Computed values

formula & space group & expt. & theory & remark & result \\
\hline
Ti4IrAl & C2/m & - & r²SCAN & - & imaginary dielectric function ε2 (interband only) at 3 eV 17; imaginary dielectric function ε2 (interband only) at 5 eV 9.6 \\
B1 Cu2 Pd4 & C2/m & - & r²SCAN & - & unscreened free-electron (Drude) plasma energy 5.82 eV; smallest principal Drude plasma energy ħω_p 5.63 eV; LSPR quality factor −ε′/ε″ (λ = 633 nm) 0.57; fraction of incident sunlight absorbed by an opaque specimen 34 %; light transmittance τv of a 10 nm layer 32 %; spectral width of the hyperbolic regime 0.00 eV \\
In1 Sn2 & C2/m & - & r²SCAN & - & spectral width of the hyperbolic regime 0.00 eV; average interband ε₂ between 800 and 2500 nm 59 \\
Ba2InAsS5 & Cmc21 & - & r2SCAN+rVV10 & - & electron effective mass along the a axis 0.31 m_0; effective mass of electrons along the crystallographic b axis 5.0 m_0; me*[001] 5.0 m_0 \\
Pt1 Y2 Zn3 & Pmm2 & - & r²SCAN & metallic, and in good metals electrons carry most of the heat & K/G 2.39; longitudinal speed of sound 4.09 km/s; shear-wave speed cs 2.12 km/s; mean sound speed 2.37 km/s; ΘD 260 K; minimum lattice thermal conductivity κ_min 0.63 W/mK \\
Pt5 W1 & P-62m & - & r²SCAN & - & ε′(633 nm) -0.05; imaginary part of the dielectric constant at a wavelength of 633 nm 34 \\
Cr2 Cu1 Rh3 & P4/mmm & - & r²SCAN & - & second-order elastic constant C11 340 GPa; second-order elastic constant C12 84.1 GPa; second-order elastic constant C13 167 GPa; second-order elastic constant C33 248 GPa; second-order elastic constant C44 136 GPa; second-order elastic constant C66 70.3 GPa \\
Tl2PaCl6 & P21/c & - & r2SCAN+rVV10 & - & E_hull 0.0 meV/atom; cohesion energy 4.01 eV per atom; volumetric mass density 5.20 g cm⁻³; formation energy with SOC -1.802 eV per atom \\
Ba3 Nb2 O9 Yb1 & P-3m1 & - & r²SCAN & - & Ba 5p PDOS per atom integrated over occupied states 5.9; Ba 5p-band center vs. EF (occupied states) -14.02 eV; Yb 5d PDOS per atom integrated over occupied states 1.1; Yb 5d-band center vs. EF (occupied states) -5.56 eV; Yb 4f PDOS per atom integrated over occupied states 13.4; Yb 4f-band center vs. EF (occupied states) -0.90 eV \\
zirconium tungsten molybdate & P3m1 & - & r2SCAN+rVV10 & - & volumetric mass density 4.96 g cm⁻³ \\
In1 Mg2 Ni2 & C2/c & - & r²SCAN & - & mean Bader charge on magnesium atoms 1.55 e; mean Bader charge on nickel atoms -1.28 e; mean Bader charge on indium atoms -0.54 e \\
Au1 Mg2 & P-62m & - & r²SCAN & - & Au 5d partial density of states at the Fermi level per eV per Au atom 0.029 \\
Ba3 Mn1 N4 & Pbca & - & r²SCAN & - & net magnetization 0.074 T; spin polarization ratio at the Fermi level 100 % \\
fcc cobalt & - & Co (P63/mmc): plasma energy 3.97 eV (Drude fit by eye to infrared optical constants) & r²SCAN & - & unscreened free-electron (Drude) plasma energy 7.97 eV; lowest volume plasmon energy Ep 12.11 eV; LSPR quality factor −ε′/ε″ (λ = 633 nm) 0.36; fraction of incident sunlight absorbed by an opaque specimen 30 %; light transmittance τv of a 10 nm layer 21 %; average interband ε₂ between 800 and 2500 nm 26 \\
Pd1 Sc3 Zn2 & P-3m1 & - & r²SCAN & - & rigidity modulus 44.0 GPa; elastic modulus 114 GPa; ν 0.30; volumetric mass density 5.64 g cm⁻³; modulus of hydrostatic compression 93.8 GPa; universal anisotropy index A^U 0.78 \\
Bi1 Cl4 N3 S4 & P-1 & - & HSE & - & calculated smallest direct gap 3.04 eV; calculated Eg^SOC 2.92 eV; calculated lowest direct energy gap with spin–orbit effects 3.00 eV \\
manganese(IV) carbonate & P2₁/c & - & r2SCAN+U & - & second-order elastic constant C44 62.6 GPa; second-order elastic constant C55 79.4 GPa; second-order elastic constant C66 31.2 GPa; second-order elastic constant C15 9.2 GPa; second-order elastic constant C25 -4.8 GPa; second-order elastic constant C35 4.3 GPa \\
Ge1 Mn1 Rh1 & Ima2 & - & r²SCAN & - & unscreened free-electron (Drude) plasma energy 2.59 eV; smallest principal Drude plasma energy ħω_p 2.12 eV; lowest volume plasmon energy Ep 19.52 eV; fraction of incident sunlight absorbed by an opaque specimen 47 %; light transmittance τv of a 10 nm layer 25 %; spectral width of the hyperbolic regime 0.00 eV \\
Ni7 O24 P6 & C2/m & - & r2SCAN+U & - & V/N 12.3 Å³ per atom \\
Fe2Co4Zn2C & I4/mmm & - & r²SCAN & - & net spin moment 1.12 μ_B/atom \\
Au1 Ga2 Zn6 & Immm & - & r²SCAN & - & average Bader volume per Au atom 24.2 Å3; average Bader volume per Zn atom 16.0 Å3; average Bader volume per Ga atom 18.5 Å3 \\
Ag4 Ga3 Sn1 Sr2 & P-4m2 & - & r²SCAN & - & formation energy -0.32 eV per atom \\
Ag1 Rb1 Te2 Zn1 & Cmme & - & r2SCAN+rVV10 & - & conduction-band effective mass 0.48 m_0 \\
Mn2 Si1 V1 & Fm-3m & - & r2SCAN + spin-orbit coupling & - & spin-only magnetisation 0.26 T \\